DFT results

Formula & Space group & Theory & Result & experiment \\
\hline
LiCoO2 & Pna21 & r²SCAN+U & lowest energy among non-FM spin configurations, referenced to FM -147 meV per magnetic atom & - \\
cubic CsNaCl2 & Fm-3m & r²SCAN+rVV10 & magnetic moment 0.00 Bohr magnetons per atom & - \\
TlCrCl3 & Pnma & r²SCAN+rVV10 & ΔE_f -1.36 eV/atom & - \\
monoclinic Sc3Hg4C & P21/m & r2SCAN meta-GGA & max. atomic moment 0.06 μB; saturation magnetization 0.03 T; absolute spin polarisation at the Fermi level 3 %; lowest energy among non-FM spin configurations, referenced to FM 2 meV per magnetic atom & - \\
tetragonal TlAg5Se3 & P4/nbm & r2SCAN meta-GGA & magnetic moment 0.00 Bohr magnetons per atom & - \\
AgPaSe3 & Cmc21 & r²SCAN+D4 & theoretical density 7.68 g/cc; D(E_F) 0.074 per eV per atom & - \\
tetragonal BaCdSi & I41md & PBEsol, harmonic & lowest Γ-point optical phonon frequency (PBEsol, negative if imaginary) 59 cm⁻¹; PBEsol wavenumber of the highest mode at q = 0 with no LO-TO correction 260 cm⁻¹; lowest phonon frequency at cell-doubling q-points (PBEsol, negative if imaginary) 37 cm⁻¹; PBEsol frequency of the most unstable phonon mode (negative, or 0 if no mode is unstable) 0 cm⁻¹; maximum phonon frequency (PBEsol) 262 cm⁻¹; average phonon wavenumber in GGA-PBEsol 120 cm⁻¹ & - \\
NiAs2O6 & P-31m & r²SCAN+U & volume 9.8 Å^3/atom & - \\
TlF & Cmcm & DFT (PBE) & magnetic moment 0.00 Bohr magnetons per atom & - \\
trigonal K5Ni2Sn6As6 & P3m1 & r2SCAN meta-GGA & volume 27.6 Å^3/atom & - \\
CrVO4-type thallic phosphate & - & r²SCAN+rVV10 & magnetic moment 0.00 Bohr magnetons per atom & - \\
Ba2BiTaO6 & C2/m & HSE06 hybrid DFT & calculated smallest valence-to-conduction band separation at the same k-point 3.59 eV; theoretical density 8.05 g/cc; energy relative to the most stable decomposition products 24 meV/atom & Ba2BiTaO6 (R-3): band gap = 3.2 eV (film, 40 nm, optical absorption) \\
Li2CoSi3 & P-6m2 & r2SCAN meta-GGA & theoretical density 3.20 g/cc; energy relative to the most stable decomposition products 165 meV/atom; cohesion energy 3.82 eV/atom; D(E_F) 0.20 per eV per atom & - \\
tetragonal CuMnSI & P4/nmm & DFT (PBE) & ΔE_f -0.39 eV/atom & - \\
spinel MgIn2O4 & Fd-3m & DFT (PBE) & volume 13.2 Å^3/atom & - \\
hexagonal Dy5Tl3 & P63/mcm & DFT (PBE) & volume 29.3 Å^3/atom & - \\
K2MgB7P9 & P1 & r²SCAN+rVV10 & calculated smallest valence-to-conduction band separation at the same k-point 1.31 eV & - \\
rhombohedral NiMoF6 & R-3 & r²SCAN+U & ΔE_f -2.58 eV/atom & - \\
orthorhombic NaMo2O4 & Pnma & r²SCAN+rVV10 & ΔE_f -2.03 eV/atom & - \\
LaPI & C2/m & r²SCAN+rVV10 & theoretical density 4.84 g/cc; cohesion energy 4.63 eV/atom & - \\
tetragonal SnSiO4 & I41/amd & r2SCAN meta-GGA & volume 10.6 Å^3/atom & - \\
KIrS2 & P63/mmc & r²SCAN+rVV10 & compression modulus 81 GPa & - \\
Ni6As & R-3 & DFT (PBE) & volume 11.2 Å^3/atom & - \\
PbO2 & Pnma & r²SCAN+rVV10 & shear elastic modulus 35 GPa; Young's modulus of elasticity 86 GPa & - \\
MgGeP2 & Pna21 & r²SCAN+rVV10 & magnetic moment 0.00 Bohr magnetons per atom & - \\
trigonal Rb2LiCrBr6 & P-3m1 & r2SCAN meta-GGA & μ_0M (r2SCAN) 0.00 T & - \\
EuPt2In & Cmc21 & DFT (PBE) & theoretical density 12.72 g/cc; energy relative to the most stable decomposition products 86 meV/atom; cohesion energy 4.57 eV/atom; D(E_F) 0.74 per eV per atom & - \\
triclinic (C3H3N3)2(I2) & P-1 & r²SCAN+D4 & ΔE_f 0.08 eV/atom & - \\
YPtCd2 & Pnma & r2SCAN meta-GGA & volume 21.9 Å^3/atom & - \\
PtHfTe & P4/nmm & r2SCAN meta-GGA & theoretical density 12.98 g/cc; energy relative to the most stable decomposition products 158 meV/atom; cohesion energy 5.70 eV/atom; D(E_F) 0.26 per eV per atom & - \\
monoclinic Li4Ba3Si2N6 & C2/m & r2SCAN meta-GGA & calculated band gap 2.02 eV & - \\
tetragonal KIr4B4 & I4/m & r2SCAN meta-GGA & magnetic moment 0.00 Bohr magnetons per atom & - \\